Simulation summary

compound	space group	system	theory	remark	result	lab value
Cu₂HfI₆(112̄2) surface	P3̄, no. 147	-	rev-vdW-DF2	-	surface energy 0.14 J m-2	-
CaMgSi	P6̄2m, no. 189	-	r²SCAN	-	calculated minimum direct energy gap 0.12 eV	CaMgSi (Pnma): band gap 0.26 eV (photoemission)
TiRe₄OsN₂(101̄3) surface	P6̄m2, no. 187	-	r²SCAN	-	surface energy 3.35 J m-2	-
H₂N–Si(NH)–CH₂–Si–OH dimer under +0.5% strain	-	-	r2SCAN ΔSCF with a full core hole	-	N 1s core-level shift 0.68 eV; Si 2p XPS shift of the right-hand atom 1.05 eV	-
TlMo₆S₈(112̄3) surface	R3̄, no. 148	-	r²SCAN	-	surface energy 0.44 J m-2	-
K2Si4O9	P-3	-	HSE06	-	calculated minimum direct energy gap 6.43 eV	-
BePtF₆	R3̄, no. 148	-	r²SCAN	-	mass density 6.48 g/cc; E_hull (compound itself excluded from the hull) 52 meV per atom; E_coh per atom 4.01 eV atom⁻¹	-
Re₄₇Sn	P6̄2m, no. 189	-	r²SCAN	-	magnetization M 0.00 μB/atom	-
Mg2PoTe	I-42d	-	r2SCAN+rVV10	-	magnetization M 0.00 μB/atom	-
CsLa₂Au₃Si₃(0001) surface	P6̄m2, no. 187	-	PBE	-	surface energy 0.28 J m-2	-
SrNiF₆	R3̄m, no. 166	-	r²SCAN	-	volume 12.1 Å³ per atom	volume 12.02 Å³/atom (diffraction)
ε-ZrH₂(213) surface	I4/mmm, no. 139	-	r2SCAN+rVV10	-	surface energy 1.80 J m-2	-
CuGaSe₂ doped to 10^20.7 cm⁻³ with zinc and grown in a hydrogen ambient (10^0 bar, 650 °C, anion share 1, copper share 0.75)	-	-	VASP (PBEsol)	a lower limit	log₁₀ solid solubility (cm⁻³) 21.50	-
Ag-doped ZnTe (10^16.9 cm⁻³) grown at 520 °C with an anion share of 1	-	-	our DFT code (r2SCAN)	in holes, at the solubility limit	log10 of the doping limit per cubic centimeter 19.69	-
SrCuSb	P6₃/mmc, no. 194	-	r²SCAN	-	magnetization M 0.00 μB/atom	-
BaNiGa(001) surface	Pnma, no. 62	spin-unpolarized	r²SCAN	-	surface energy 0.46 J m-2	-
sodium complexed with oxygen in Al₆Ga₃₀N₃₆	-	-	VASP (PBE+U)	-	energy level above the valence-band maximum (VBM) 1.285 eV; peak temperature in deep level transient spectroscopy 633 K; E_PL 1.88 eV; radiative electron trapping coefficient 0.125 10⁻¹³ cm³/s	-
β-ZnB₄O₇	-	-	an optimally tuned hybrid with spin-orbit coupling	-	calculated electronic band gap 9.52 eV	-
BAs with 20% BP, doped with 10^19.7 cm⁻³ Be, grown at 900 °C with anion share 0.2	-	-	our DFT code (r2SCAN)	-	log10 hole carrier concentration (cm-3) 19.70; acceptor ionization energy 0.0516 eV; log₁₀ solid solubility (cm⁻³) 19.42; supersaturation Δμ 0.133 eV	-
BaPb₄Cl₁₀	R3̄m, no. 166	-	r2SCAN+rVV10	-	magnetization M 0.00 μB/atom	-
Si: silicon with 1 In and 2 Si added, in charge state +2, structure 80dcde	-	-	our DFT code (PBEsol)	-	net change in energy since the start 1.17 eV	-
RhIrO₃	P2₁/c, no. 14	-	r²SCAN	-	incompressibility 270 GPa	-
Zr₁₂P₁₃Se₁₁	Pmm2, no. 25	spin-unpolarized	r2SCAN+rVV10	-	ΔE_f -1.30 eV atom⁻¹	-
CsRu₂As₂(001) surface	I4/mmm, no. 139	-	PBE	-	E_vac − E_F 1.22 eV	-
Σ5(210) grain boundary in tantalum with segregated beryllium	-	-	VASP (PBEsol)	-	grain boundary energy 0.307 J m-2; segregation energy of the most weakly bound solute -1.89 eV; grain-boundary expansion e_GB 0.524 Å	-
monoclinic Li₃InCl₆(131̄) surface	C2/m, no. 12	-	r2SCAN+rVV10	-	surface energy 0.30 J m-2	-
rock-salt ThSe	-	-	r2SCAN+rVV10	-	ΔE_f -1.74 eV atom⁻¹	-
AcInGe	I4₁md, no. 109	-	r²SCAN	-	volume 28.9 Å³ per atom	-
GeO₂	Pnma, no. 62	-	HSE06	-	calculated minimum direct energy gap 4.56 eV	GeO2 (rutile, P42/mnm): band gap 4.68 eV (10 K, optical absorption)
ScHf₂As₃Se₆(0001) surface	P3̄1m, no. 162	-	r²SCAN	-	E_vac − E_F 6.28 eV	-
K₂LiYH₆	Fm3̄m, no. 225	-	r²SCAN	-	ΔE_f -0.36 eV atom⁻¹	-
CaIn(211) surface	Pm3̄m, no. 221	-	r²SCAN	-	E_vac − E_F 3.28 eV	-